[r²SCAN] CsKAgSb (space group P2₁/m, #11): mean nearest-neighbour (NN) distance of silver for a coordination number of 2 = 2.697 Å
[r²SCAN] LuCoPO (space group P4/nmm, #129), +1.5% biaxial strain in (001), no Poisson relaxation: N(E) within ~0.2 eV of EF = 0.213 states/eV per atom, spin polarisation of the electronic states near the Fermi level = 31.46 %, maximum spin magnetic moment on a single atom = 0.580 Bohr magnetons, strain energy per atom = 6.317 meV/atom, average in-plane normal stress (+ tensile, − compressive) = 4.764 GPa
[r²SCAN+D3(BJ)] NaICl₂ (space group P6₃/mmc, #194): hole effective mass (harmonic mean over directions) = 1.138 m0
[GGA-PBEsol] InGa₂Se₂ (space group Cm, #8), lattice parameters set to InGa₂Te₂ values (remark: without LO-TO splitting): highest optical phonon frequency at Γ = 153 cm^-1
[PET-OMat-S (machine-learned potential)] Ca₄BiTe₂Br (space group I4/mmm, #139): V/N = 33 Å3/atom
[HSE06+BSE] thorium nitride fluoride (space group R3̄m, #166), +1.5% equibiaxial strain in (0001) (remark: doubtful): EB of the lowest-lying direct exciton = 0.531 eV, n(589 nm) with excitonic effects = 2.346
[LDA] Sc₂InN₃ (space group Pmmm, #47): enthalpy of formation = -1.5 eV/atom
[r²SCAN] PbSnS2 (space group R-3m): volumetric mass density = 6.320 g/cm^3, mean nearest-neighbor separation = 2.932 Å, lattice parameter along the a axis = 4.169 Å, length of lattice vector c = 20.43 Å, mean Sn-site bond distance (CN = 6) = 2.915 Å; vs expt.: PbSnS2 (teallite, Pnma): density 6.36 g/cm³ (measured specific gravity)
[HSEsol] SrGa₂H₂ (space group P3̄m1, #164): V/N = 15 Å3/atom; vs expt.: volume 15.71 Å³/atom (diffraction)
[BLYP] sodium yttrium oxide (space group P6₃/mmc, #194), uniaxial strain ∥ [112̄0]: -2%: V/N = 15 Å3/atom; vs expt.: unstrained NaYO2 (C2/c): volume 13.62 Å³/atom (diffraction)
[r²SCAN+rVV10] MgNi4Sb (space group F-43m): N(E) within ~0.2 eV of EF = 0.832 states/eV per atom
[r²SCAN] Ti₆Al₃C₂N (space group Cm, #8), -1.2% equibiaxial strain in (010): calculated electronic band gap = 0.0 eV
[r²SCAN] rubidium dibromoiodate (space group R3̄m, #166): V/N = 55 Å3/atom
[AM05] Li₂CoSnS₄ (space group I4̄2m, #121): maximum spin magnetic moment on a single atom = 2.228 Bohr magnetons
[r²SCAN+D3(BJ)] CdSnF₆ (space group P312, #149): enthalpy of formation = -2.7 eV/atom
[LDA (VWN)] trimagnesium dinitride (space group R3̄c, #167), uniaxial strain ∥ [0001]: +0.5%: calculated electronic band gap = 1.4 eV; vs expt.: unstrained Mg3N2 (Ia-3): band gap 2.8 eV